Calculated properties

At the AM05 level, Ti2FeCoAl8 (#139) (at the lattice parameters of Mn2FeCoAl8) shows a total magnetic moment per atom of 0.05 μ_B/atom.

According to DFT (PBEsol), LaGaCO (#166) has a K0 of 133 GPa.

According to PET-OMat-S (machine-learned potential), rock-salt HfC (Fm-3m) (+1% uniaxial strain along [110]) (remark: without LO-TO splitting) has a top zone-centre optical mode of 372 cm⁻¹.

According to MACE-MPA-0 (machine-learned potential), nickel subsulphide (#155) has a heat of formation of -0.36 eV atom⁻¹. As measured, it has a formation enthalpy of -216.3 kJ/mol (hexagonal, 298 K).

According to SevenNet-l3i5 (machine-learned potential), V4CN (P-3m1) has an isotropic shear modulus μ (Hill approximation) of 65.22 GPa, an E_VRH of 177.4 GPa, an elastic tensor component C11 of 305.4 GPa, an elastic tensor component C12 of 116.8 GPa, an elastic tensor component C13 of 181.8 GPa and an elastic tensor component C33 of 370.2 GPa.

At the HSE06 hybrid DFT level, HfNiAg (#107) shows a calculated energy gap of 0.00 eV.

At the vdW-DF-cx level, Au2CdSiS4 (#31) (remark: doubtful: it includes the strain energy of another functional's geometry) shows a heat of formation of -0.37 eV atom⁻¹.

At the r2SCAN meta-GGA level, Ba2Mn2FeCoP4 (#21) (remark: doubtful: the cells may be in different spin or electronic states, so their differences needn't come from the stated change) shows a cell volume per atom of 18.0 Å³/atom.

According to DFT (PBEsol), sodium tetrahydrogallate (#216) (remark: without LO-TO splitting) has a top zone-centre optical mode of 1833 cm⁻¹.

At the DFT-LDA level, rutile-type ruthenium oxide shows a cell volume per atom of 10.1 Å³/atom. Experimentally, it has a volume of 10.46 Å³/atom (diffraction).

At the SevenNet-l3i5 (machine-learned potential) level, Sc2Hf2O7 (#12) (remark: without LO-TO splitting) shows a top zone-centre optical mode of 910 cm⁻¹.

According to r2SCAN+rVV10, Ba2SrTl3S3Cl3 (#8) has an electron effective mass of 0.37 m_e.

At the HSE06 hybrid DFT level, Rh2PtGa (P4/mmm) (remark: without LO-TO splitting) shows a top zone-centre optical mode of 233 cm⁻¹.

At the optB88-vdW level, beta-gallium monosulfide (#194) (+2% strain applied along the [11-20] axis) shows a cell volume per atom of 22.4 Å³/atom. When unstrained GaS (P63/mmc) is measured, the volume is 21.57 Å³/atom (diffraction).

According to HSE12s, FeMn3B2 (Fmm2) (+2% biaxial strain in the (001) plane) has a calculated energy gap of 0.00 eV.

According to HSE06 hybrid DFT, KTlBa2Br6 (R3) has a cell volume per atom of 43.7 Å³/atom.